Calculated properties

PBE0@PBE gives a sheet of GeSb2SeTe3 (+2% uniaxial strain along a shortest lattice vector) a theoretical direct gap E_g,dir of 1.737 eV. HSE06@PBE gives HgBr (I4/mmm, tetragonal) (+0.8% axial strain in the [100] direction) a theoretical direct gap E_g,dir of 3.352 eV. LDA predicts that HfSnS3Se (P3m1, trigonal) has a theoretical direct gap E_g,dir of 1.334 eV. When Ga4PAs3 (alloy, F-43m) is measured, the band gap is 1.72 eV (film, photoluminescence). PBEsol+D3 gives Ga4PAs3 (Pm, monoclinic) (pressurized to 0.5 GPa) a theoretical direct gap E_g,dir of 0.774 eV. HSE06@PBE gives Cd2SeTe (Cm) (+2% biaxial strain in the (001) plane) a theoretical direct gap E_g,dir of 1.126 eV. HSE06@PBE predicts that K2NaAlF6 (Fm-3m, cubic) has a theoretical direct gap E_g,dir of 9.405 eV. Experimentally, MgZnO2 (alloy, P63mc) has a band gap of 4.5 eV (film). WC predicts that MgZnO2 (R-3m, rhombohedral) has a theoretical direct gap E_g,dir of 2.673 eV. PBEsol+D3 predicts that KLaTe2 (R-3m, rhombohedral) (-1% axial strain in the [1-100] direction) has a theoretical direct gap E_g,dir of 1.966 eV. HSE06 predicts that SnGe4C (P21, monoclinic) has a theoretical direct gap E_g,dir of 1.028 eV. HSEsol predicts that a sheet of NaSbSeTe (-2.4% uniaxial strain along a shortest lattice vector) has a theoretical direct gap E_g,dir of 0.431 eV. LDA gives CdZnC4N4S4 (I-4, tetragonal) (+2.4% axial strain in the [001] direction) a theoretical direct gap E_g,dir of 3.547 eV. HSE06@PBE predicts that SnSiO4 (Cmmm, orthorhombic) (in the unit cell of SnGeO4) has a theoretical direct gap E_g,dir of 2.650 eV. LDA predicts that Al2B2N3P (Pmm2, orthorhombic) (pressurized to 1 GPa) has a theoretical direct gap E_g,dir of 1.923 eV. Experimentally, MgTiO3 (R-3) has a band gap of 3.7 eV (298 K). GW (G0W0 from PBE) predicts that MgTiO3 (Pm-3m, cubic) has a theoretical direct gap E_g,dir of 3.100 eV. GW (G0W0 from PBEsol) gives NaLiNb2O6 (R3, rhombohedral) a theoretical direct gap E_g,dir of 4.853 eV. LDA gives Ti3ZrO8 (Amm2, orthorhombic) a theoretical direct gap E_g,dir of 2.987 eV. Experimentally, Na2PdC2 (P-3m1) at ambient pressure has a smallest direct gap of 2.09 eV (powder, diffuse reflectance). HSE06@PBE gives Na2PdC2 (P-3m1) (at 2.5 GPa) a theoretical direct gap E_g,dir of 1.826 eV. As measured, Bi2Se3 (R-3m) has a band gap of 0.28 eV (tetradymite type). PBEsol+D3(BJ) gives rhombohedral Bi2Se3 (R-3m, rhombohedral) (remark: doubtful: the gap is so narrow that the bands may be crossed or inverted) a theoretical direct gap E_g,dir of 0.054 eV. HSEsol gives Sc5SbSe2Te7 (P3m1, trigonal) a theoretical direct gap E_g,dir of 0.603 eV. r2SCAN+rVV10 gives orthorhombic ZnSiN2 (ε = +1.5% along [100], all other strain components zero) a theoretical direct gap E_g,dir of 4.093 eV. Experiment gives LaCuOSe (P4/nmm) a band gap of 2.82 eV. PBEsol predicts that LaCuOSe (P4/nmm, tetragonal) has a theoretical direct gap E_g,dir of 1.419 eV. As measured, WSSe (alloy, P63/mmc) has an optical gap of 1.77 eV (1 layer, micro-photoluminescence peak). GLLB-SC predicts that WSSe (P-6m2, hexagonal) (P-6m2 chemical order, 35% hetero-pairs) has a theoretical direct gap E_g,dir of 0.486 eV. HSE06 gives BiSbSeTe2 (R3m) a theoretical direct gap E_g,dir of 0.273 eV. Experiment gives unstrained ZnSe0.5Te0.5 (alloy, F-43m) a band gap of 2.3 eV. GLLB-SC predicts that Zn2SeTe (P3m1, trigonal) (shear strain of +1.5% between the [1-100] and [0001] directions) has a theoretical direct gap E_g,dir of 1.111 eV.